Computed values

Rb3TaO8 (space group I-42m) by PET-OMat-S (machine-learned potential) => volume per atom 18 Å^3/atom; vs lab value: volume = 16.76 Å³/atom (diffraction)
ordered AlAs0.5P0.5 (space group F-43m) by PET-OMAD-S (machine-learned potential) => lowest Γ-point phonon frequency excluding acoustic modes (imaginary reported as negative) 71.48 cm-1
tripotassium antimonide (K3Sb) (space group P63/mmc) by optB88-vdW => computed VBM–CBM gap 0.4 eV; vs lab value: band gap = 1.1 eV (α)
In2B3N5 (space group Fmm2), under 1 GPa by rev-vdW-DF2 (remark: doubtful) => harmonic mean of the directional hole effective masses 1.066 m0
ScYAl2O6 (space group R3) by PBE => computed minimum direct band gap 4.651 eV
Ti2CuAl (space group Pmmm), +3% shear deformation between [001] and [100] by SevenNet-l3i5 (machine-learned potential) => strain energy per atom 1.180 meV per atom, τ_shear 0.832 GPa
Al2Ga2P3As (space group Pm) by LDA => computed minimum direct band gap 1.314 eV
Ru3Co2 (space group P-3m1) by LDA (VWN) => net spin moment 0.4 Bohr magnetons per atom